Computed values

## MgScTi6N8 in Fm-3m
r2SCAN meta-GGA results
formation energy: -1.86 eV atom⁻¹

## Pb2HfSe4 in Pbam, temperature: 900, bands: hse06, carriers: electrons, doping: 19
phonons at Γ and the response to a field (r²SCAN+rVV10) results
DC dielectric constant specified in the AMSET settings: 36.1
effective polar-mode energy Epo: 18 meV

## Mg2Ni3Cd3 in P4/mmm
GGA-PBEsol results
G: 34 GPa
tensile modulus: 91 GPa

## γ-diindium triselenide in P61, temperature: 300
r²SCAN+rVV10 results
highest principal lattice thermal conductivity (LTC) at room temperature from an r2SCAN phonon BTE calculation: 1.27 W m-1 K-1
isotopically pure average lattice thermal conductivity at room temperature (r2SCAN, BTE): 1.26 W m-1 K-1
relative weight of four-phonon processes in the scattering of heat-conducting phonons at room temperature (r2SCAN Boltzmann transport): 8.0 %
phonon mean free path at 50% cumulative lattice thermal conductivity at room temperature (BTE, r2SCAN): 56.6 nm
lattice thermal conductivity along the a axis at room temperature from the Boltzmann transport equation with r2SCAN: 1.27 W m-1 K-1
lattice contribution to the thermal conductivity along b at room temperature (Boltzmann transport, r2SCAN meta-GGA): 1.27 W m-1 K-1
measured: In2Se3 (β, R-3m): thermal conductivity = 4 W/(m K) (in the basal plane, 5 nm thick layer, micro-Raman with FEA)

## Ba5CaP3 in P31m
r2SCAN meta-GGA results
reflectance difference between polarizations at 555 nm: 3 points

## AgGaAl in F-43m, spin-orbit: if heavy
linear response in r²SCAN results
λ: 0.75

## SbAsO4 in P21/m
r²SCAN+rVV10 results
mean atomic volume: 14.6 Å^3/atom
measured: volume = 14.65 Å³/atom (diffraction)

## Pt2Cu3 in I4/mmm
r2SCAN meta-GGA results
crystallographic density Dx: 14.79 g/cm^3
cohesive energy of the solid: 4.75 eV atom⁻¹
DOS(EF): 0.415 per eV per atom

## Ti3Ru3As2P in P-6
r²SCAN+rVV10 results
formation energy: -0.90 eV atom⁻¹

## Li2Ag4Te3 in P-3m1
r²SCAN+D4 with the gap of HSE06, with independent particles results
imaginary refractive index k of the film at 248 nm: 1.99
film RI at 248 nm: 2.84

## (10-14)-oriented Sc3Zr2N4 surface in R-3m
r2SCAN meta-GGA results
surface formation energy: 1.88 J m⁻²

## ZrSiO4 in Cmcm, temperature: 300
r2SCAN meta-GGA results
c-axis κ_lat at room temperature from first-principles Boltzmann transport (r²SCAN): 8.16 W m-1 K-1
measured: ZrSiO4 (zircon, I41/amd): thermal conductivity = 4.8 W/(m K) (along c, 298 K)

## LiPdCrO4 in Imma, double counting: following, bands: r2scan, kelvin: 600, wavelength: 633
r²SCAN+DMFT at 600 K with no U on the anions, paramagnetic, at long wavelengths results
long-wavelength refractive index from DMFT: 2.72

## ErPd5As in P4/mmm
r²SCAN with the coupling to phonons results
r2SCAN Sommerfeld coefficient: 4.94 mJ/(mol K²)

## NiPt3H2 in R-3m
r2SCAN meta-GGA results
mean atomic volume: 10.2 Å^3/atom

## Be2Nb2O7 in C2
HSE06 hybrid DFT results
theoretical bandgap: 4.32 eV

## LiYVWO6 in R3
r²SCAN+U with independent particles and r²SCAN+U's gap, at long wavelengths results
Δn(ω→0) in the IPA: 0.063
independent-particle refractive index in the long-wavelength limit: 2.87

## (101)-oriented tetragonal sodium thiophosphate surface in P-421c
r²SCAN+rVV10 results
remark: may be polar
surface formation energy: 0.69 J m⁻²

## Mo2OsAl4B2 in Cmmm, spin-orbit: if heavy
the bands' velocities (r²SCAN, with PBEsol's spin-orbit correction) results
unscreened plasma frequency (r2SCAN, spin-orbit corrected where applicable): 2.41 eV

## CaPt3O6 in Cmmm, temperature: 300
Boltzmann equation in PET-MAD, on a structure that the potential relaxed and DFT didn't results
fractional contribution of the wave-like channel to κph at room temperature from the BTE using a machine-learning potential (MLP): 0.00 %
MLIP-BTE ratio of four-phonon to total scattering for heat-conducting modes at room temperature: 5.0 %
mean free path above which phonons carry half of the heat at room temperature (Boltzmann transport, machine-learned potential): 162.6 nm
phonon thermal conductivity along a at room temperature from the BTE with MLIP force constants: 44.65 W m-1 K-1
κph,b (300 K, MLIP + BTE): 34.02 W m-1 K-1
lattice contribution to the c-axis thermal conductivity at room temperature from Boltzmann transport theory with a machine learning potential (MLP): 52.50 W m-1 K-1

## L10 manganese aluminum
r2SCAN meta-GGA results
largest atom-resolved magnetic moment: 3.17 Bohr magnetons
magnetisation μ0M: 0.00 T
absolute value of the spin polarization at EF: 0.00 %
ferromagnetic stabilization energy relative to the lowest competing magnetic order: -47 meV per magnetic atom
measured: MnAl (L1_0, P4/mmm): saturation magnetisation = 0.704 T; MnAl (τ, P4/mmm): ordered moment = 1.94 μB (for Mn)

## silver gallium telluride in Pna21, temperature: 300
derived from AMSET without the carriers' screening of phonons (r²SCAN's bands fitted to HSE06's, with spin-orbit coupling), and from the phonons' Boltzmann equation (r²SCAN) results
peak n-type ZT at 900 K with the lattice thermal conductivity scaled from 300 K: 1.01

## (100)-oriented Sc2Ta2C3N surface in I4/mmm
r2SCAN meta-GGA results
work function φ: 3.51 eV

## ReRuB2 in P-6m2
r2SCAN meta-GGA results
mean atomic volume: 10.3 Å^3/atom

## CuGa2AsS2 in I-4m2
r2SCAN meta-GGA results
r2SCAN electron-phonon coupling constant λ at a doping of 0.1 holes per atom: 0.26
r2SCAN ωln for hole doping of 0.1 per atom: 13.9 meV
Tc (anisotropic, r2SCAN, 0.1 holes/atom): 0.0 K
r2SCAN superconducting transition temperature at a doping of 0.1 holes per atom: 0.0 K

## CsTlCu2Ge2Se6 in P4cc, temperature: 300
Boltzmann equation in PET-MAD, on a structure that the potential relaxed and DFT didn't results
mean LTC at room temperature (phonon Boltzmann equation, machine-learned force field): 0.33 W m-1 K-1
lattice thermal conductivity along the most conductive direction at room temperature from the Boltzmann transport equation with a machine-learned potential: 0.64 W m-1 K-1
MLIP-BTE phonon thermal conductivity at room temperature, minimised over all directions: 0.18 W m-1 K-1
max-to-min anisotropy ratio of the phonon thermal conductivity at room temperature from BTE calculations with a machine-learned force field: 3.58
average isotopically pure lattice thermal conductivity at room temperature (BTE, machine-learning potential): 0.34 W m-1 K-1
MLIP-predicted mean relative line width of the phonon modes at room temperature from the Peierls-Boltzmann equation: 7.05 %

## BiSiTe3 in R-3
r²SCAN+rVV10 results
G: 13 GPa
tensile modulus: 34 GPa

## Ba4ZnGaN4 in Cmmm, (100) surface
r²SCAN+rVV10 results
surface formation energy: 0.51 J m⁻²

## RuBe3 in I4/mmm
r2SCAN meta-GGA results
mean atomic volume: 9.3 Å^3/atom

## Ba2LaLuAl2O8 in P21
r2SCAN meta-GGA results
formation energy: -3.39 eV atom⁻¹

## NaW2SbO8 in C2
r²SCAN+rVV10 results
theoretical bandgap: 2.93 eV

## ScAg8As in Cmcm
r2SCAN meta-GGA results
mean atomic volume: 17.8 Å^3/atom